HfSnK2Se4 (P2/m) / HSE06 hybrid DFT / computed widest gap in the density of states around E_F: 0.564 eV / computed HOMO-LUMO energy gap ΔE_HL: 0.564 eV
Ti2HfSiO8 (P2), neutral titanium vacancy (site 2 of 2), 24-atom cell, from the pure elements / MACE-MPA-0 (machine-learned potential) / defect formation enthalpy ΔH_f: 14.15 eV
ilmenite-type cobalt titanate / revTPSS / largest single-site spin moment (m_max): 2.570 Bohr magnetons [lab value: ordered moment = 3.08 μB (for Co, at 1.5 K, by neutron diffraction, on a powder)]
SnZr2 (I4/mcm) / HSE06 hybrid DFT / density of states N(E) averaged over approximately E_F ± 0.2 eV: 0.298 states/eV per atom
SnLa4PTe2 (P2/m), neutral lanthanum vacancy (next to 2 P, 1 Sn and 3 Te), 32-atom cell / HISS / density of states N(E) averaged over approximately E_F ± 0.4 eV: 0.167 states/eV per atom
Mg3Pd3Ga2 (Cmcm), (001) surface, 13.1 Å film / r2SCAN meta-GGA / density of states N(E) averaged over approximately E_F ± 0.2 eV: 0.333 states/eV per atom
lithium potassium sulfate (KLiSO4) (P63), oxygen-site phosphorus (2-fold site), 1 in 24 / r2SCAN+rVV10 / total spin moment m_s of the cell: 1 Bohr magnetons / largest single-site spin moment (m_max): 0.362 Bohr magnetons
GaIn2Sb3 (C2/m), gallium-site zinc, 1 in 4 / r2SCAN meta-GGA / substitution energy: 0.19 eV
CoMn8 (I4/mmm) / MEAM (force field) (remark: not the ground state; without LO-TO splitting) / highest optical phonon frequency at Γ: 215 cm^-1
Ta5Mo4Pt (P4/mmm), (110) surface, 6.8 Å film / HSE06 hybrid DFT (remark: doubtful: it includes the strain energy of another functional's geometry) / surface energy σ: 2.90 J/m²
BaSrSbI (R3m), Sn substituting for Sb, 1 in 7 / mTASK / total spin moment m_s of the cell: 0.982 Bohr magnetons / largest single-site spin moment (m_max): 0.314 Bohr magnetons
GaSc4Te2Se (P2/m), neutral gallium-on-scandium antisite defect (next to 2 Ga, 1 Se and 3 Te), 32-atom cell, from the pure elements / HSE06 hybrid DFT (remark: doubtful: it includes the strain energy of another functional's geometry) / defect formation enthalpy ΔH_f: 2.24 eV
PdSe6Br2 (P-1) / rVV10 / computed widest gap in the density of states around E_F: 0.557 eV / computed HOMO-LUMO energy gap ΔE_HL: 0.557 eV
In4S2Se3Te (Pm), isolated sheet, 1 layer / rVV10 (remark: doubtful) / electron affinity (EA): 5.67 eV
Sn4S3Se3Te2 (Pm) / DFT-LDA / computed E_g: 0.00 eV
AgAlMo8Nb4Ti2 (C2/m) / DFT (PBEsol) / mean atomic volume: 15.8 Å³/atom